Fe2CoPt6Ni3 (C2/m); HSE06; average volume per atom: 13.8 Å³/atom
Al3AsSb2 (I-4m2), -1.2% biaxial strain in the (001) plane; optB86b-vdW; average volume per atom: 27.2 Å³/atom
ScHfIrPd (F-43m); rSCAN; average volume per atom: 17.5 Å³/atom
AuCuInGaSe4 (I-4); PBE0; average volume per atom: 24.6 Å³/atom
CuSc2O (R3m), -1.5% biaxial strain in the (0001) plane; HSE06; average volume per atom: 14.5 Å³/atom
Pb4CdS3Se2 (I4mm); HSE06; average volume per atom: 26.7 Å³/atom
Ga2Si2O7 (C2/m); SevenNet-0 (machine-learned potential); average volume per atom: 10.8 Å³/atom
InSb-IV (Cmcm), -1.2% uniaxial strain along [001]; PBEsol; average volume per atom: 26.8 Å³/atom [lab value: unstrained InSb (F-43m): volume 34.12 Å³/atom (diffraction)]
Ba2Zn2AsSbF2 (P4mm), -1.5% strain applied along the [100] axis; HSE06; average volume per atom: 22.9 Å³/atom
MgRh5 (R32), at 12 GPa; PBEsol; average volume per atom: 13.2 Å³/atom
Rb2HgO2 (I4/mmm), -3% biaxial strain parallel to (110); PET-OMat-S+D3(BJ) (machine-learned potential); average volume per atom: 23.7 Å³/atom [lab value: unstrained Rb2HgO2 (I4/mmm): volume 24.20 Å³/atom (diffraction)]
MgLaAu2Zn2 (P-3m1); r2SCAN; average volume per atom: 20.5 Å³/atom